Calculations on the (001) surface of Ni in Fm-3m (5.3 Å film) with ADP (force field) yield a surface energy of 2.1 J/m². As measured, Ni (Fm-3m) has a mean surface energy of 1.81 J/m² (solid-vapor, at the melting point).
Calculations on the (10-11) surface of In2S3 in R-3c (11.0 Å film) with PBE yield an ionization potential of 6.3 eV.
Calculations on Ag2Ga2SeS3 in C2 with rSCAN (remark: doubtful: it includes the strain energy of another functional's geometry) yield a formation energy of -0.6 eV per atom.
With HSE06, we obtain for a (010) slab of MgCdZn2O4 in Amm2 (8.0 Å film) an electron affinity of 4.9 eV.
With MACE-MPA-0 (machine-learned potential), we obtain for a 2D sheet of W2MoReSe8 a formation energy of -0.5 eV per atom.
With LDA, we obtain for the (11-20) surface of Al4P2AsSb in R3m (10.1 Å film) a calculated band gap of 0.4 eV.
With PBEsol, we obtain for a Fe-for-Ga substitution in GaAl3N4 in P3m1 (1 in 4) a substitution energy of 2.3 eV.
Calculations on a (11-20) slab of Ru2Ni in P-3m1 (6.6 Å film) with PBEsol yield a calculated band gap of 0.0 eV.
Calculations on a (100) slab of LiBiSeTe in Pmn21 (4.4 Å film) with PBEsol yield a surface energy of 0.2 J/m².
With PBEsol, we obtain for molybdenum diarsenide in C2/m a volume of 17 Å³ per atom. In the lab, MoAs2 (C2) shows a volume of 16.77 Å³/atom (diffraction).
Calculations on beta-gallium(II) sulfide in P63/mmc with PBE+D3(BJ) yield a volume of 22 Å³ per atom. In experiments on it, the volume is 21.57 Å³/atom (diffraction).
With PBEsol, we obtain for a (010) slab of NbW in Cmmm (6.8 Å film) a calculated band gap of 0.0 eV.
Calculations on a N-for-C substitution in Pb2CGe in R3m (14.3% N) with PBE yield a density of states within about 0.4 eV of the Fermi level of 0.314 states/eV per atom.
With PBE, we obtain for IrPd2NiGe2 in P21/m a volume of 15 Å³ per atom.
Calculations on a sheet of Hf2ZrS6 with HSEsol yield a calculated widest gap near the Fermi level of 1.885 eV and a calculated gap between filled and empty levels of 1.885 eV.
With SevenNet-0 (machine-learned potential), we obtain for a N-for-O substitution (next to 4 Zn) in CdZnO2 in P3m1 (1 in 16) a substitution energy of 4.3 eV.